crystal & space group & method & result & measured \\
\hline
trigonal BaFe$_2$O$_4$ & #162 & r²SCAN+U & maximum on-site magnetic moment 3.64 μB; J$_s$ 0.00 T; energy advantage of parallel spin alignment over the best alternative arrangement -326.7 meV per magnetic atom & BaFe2O4 (gamma, stuffed tridymite, orthorhombic Cmc2_1, Cmc21): ordered moment = 3.74 μB (for Fe, 300 K, neutron powder diffraction) \\
trigonal SrBi$_4$Te$_4$ & #164 & r²SCAN+rVV10 & theoretical density 7.46 g/cc; energy above the convex hull of competing phases 40 meV/atom; E$_{coh}$ per atom 3.03 eV/atom; density of states at the Fermi level 0.02 per eV per atom & - \\
rhombohedral Y$_2$Fe$_3$Co$_{14}$ & #166 & r2SCAN & theoretical density 7.99 g/cc; energy above the convex hull of competing phases 55 meV/atom; E$_{coh}$ per atom 4.73 eV/atom; density of states at the Fermi level 0.98 per eV per atom & - \\
hexagonal KLiMoO$_4$ & #173 & r²SCANh & calculated band gap 5.87 eV & - \\